[r2SCAN+rVV10, averaged at 300 K] chalcopyrite CdGeP2 (space group No. 122): average hole effective mass = 0.34 mₑ
[r2SCAN+rVV10] Br3GeRb (space group No. 9): volumetric mass density = 3.90 g/cm3, energy relative to the most stable decomposition products = 11 meV per atom, crystal binding energy relative to isolated atoms = 3.05 eV per atom
[r2SCAN+D4] GaSe (space group No. 164): calculated ΔE (lowest direct gap − fundamental gap, free-standing 1L) = 0.08 eV, isolated-layer ionization energy IE (work function if metallic) = 6.02 eV, ΔE_vac across an isolated layer = 0.00 eV, calculated bandgap difference ΔEg (isolated layer minus bulk crystal) = 1.13 eV, total magnetic moment per area of an isolated single layer = 0 μB per nm²
[r2SCAN+rVV10] Nb3Ta3Te8 (space group No. 174): volume per atom = 25.8 Å³ per atom
[DFT (r2SCAN)] CdO6Pb2Te (space group No. 148): formation enthalpy = -1.27 eV per atom
[PBEsol, Reuss's bound at 300 K] Cu3P8Si5 (space group No. 25): Reuss lower bound on the bulk modulus at T = 300 K from GGA-PBEsol = 101.7 GPa
[DFT (PBEsol)] MgHfRh2 (space group Fm-3m): magnetic moment = 0.00 μB per atom
[DFT (r2SCAN)] Au3Bi2Pb (space group No. 187): volumetric mass density = 12.79 g/cm3, crystal binding energy relative to isolated atoms = 2.96 eV per atom, electronic DOS g(EF) = 0.35 per eV per atom
[DFT (r2SCAN)] CaNb2O6Sr (space group No. 31): optical transmission window width above the lowest-energy plasmon = 2.70 eV, spectral bandwidth of optical hyperbolicity = 0.00 eV, C*ab = 65, lightness L* = 47, red–green coordinate a* = 51, CIELAB b* = 40
[r2SCAN+rVV10] F16SiSn6 (space group No. 15): low-frequency dielectric constant = 16.9
[strained cells' stresses (r2SCAN)] AlCaHSi (space group No. 156), temperature: 300, bands: hse06, carriers: holes, doping: 19: AMSET input longitudinal modulus = 115 GPa
[DFT (r2SCAN)] SrNi4Sn2 (space group I4/mcm): magnetic moment = 0.00 μB per atom
[DFT (r2SCAN)] Mg2P2Pr (space group No. 164): highest Γ-point phonon frequency without LO–TO splitting = 336 cm^-1, minimum optical vibrational frequency = 153 cm^-1, RMS phonon frequency = 235 cm^-1
[r2SCAN+rVV10] Cl6HfPb (space group No. 163) (remark: without LO-TO splitting): highest phonon wavenumber at q = 0 (without LO–TO splitting) = 340 cm^-1
[DFT (r2SCAN)] CuAlSn2P4 (space group I-4): magnetic moment = 0.00 μB per atom
[hybrid DFT (HSE06)] rock-salt GaN: volume per atom = 9.3 Å³ per atom; vs measured: GaN (P63mc): volume = 11.52 Å³/atom (diffraction)